Calculated properties

## Al2NP (space group R3m)
r2SCAN results
theoretical E_g: 0.00 eV

## NaLiGe2Ta2O10 (space group C2), at 2 GPa
PBEsol results
theoretical E_g: 3.42 eV

## geikielite (magnesium titanate) (space group R-3, rhombohedral), cell parameters taken from MgGeO3
LDA results
theoretical E_g: 3.58 eV
expt.: unstrained MgTiO3 (R-3): band gap 3.7 eV (298 K)

## GeS (space group Cmcm)
HSE06@PBE results
theoretical E_g: 0.86 eV
expt.: GeS (Pnma): band gap 1.6 eV

## CsCl-type RuSi (space group Pm-3m, cubic), (001) plane strained biaxially by -0.8%
PBEsol results
theoretical E_g: 0.00 eV
expt.: unstrained RuSi (P213): band gap 0.26 eV (electrical transport)

## B1 lithium chloride
GW (G₀W₀@PBE) results
theoretical E_g: 9.14 eV
expt.: band gap 9.4 eV (rock salt, mostly low-temperature values)

## ZnSiN2 (zinc silicon nitride) (space group Pna2_1, orthorhombic), cell parameters taken from ZnGeN2
HSE06@PBE results
theoretical E_g: 3.68 eV

## cubic perovskite cesium lead bromide
r2SCAN+D3(BJ) results
theoretical E_g: 1.90 eV

## AlGaIn2O6 (space group R3, rhombohedral)
PBE results
theoretical E_g: 2.13 eV

## GeO8SiSn2 (space group C2, monoclinic), (100) in-plane biaxial strain of +1.5%, no out-of-plane cell relaxation
PBEsol results
theoretical E_g: 2.65 eV

## GeO4Ti (space group P6_3, hexagonal)
HSE06 results
theoretical E_g: 6.08 eV

## Ge5Se7Sn3Te (space group Pm, monoclinic)
HSE06@PBE results
theoretical E_g: 1.00 eV

## O6PbSnTi2 (space group P4/mmm, tetragonal), at p = 3 GPa
PBEsol results
theoretical E_g: 1.19 eV

## InGaSeTe (space group P-6m2)
LDA results
theoretical E_g: 0.24 eV

## Li2HfWO6 (space group P4/m)
PBEsol results
theoretical E_g: 2.19 eV

## HfO8Zr3 (space group P-4m2, tetragonal)
PBE results
theoretical E_g: 4.17 eV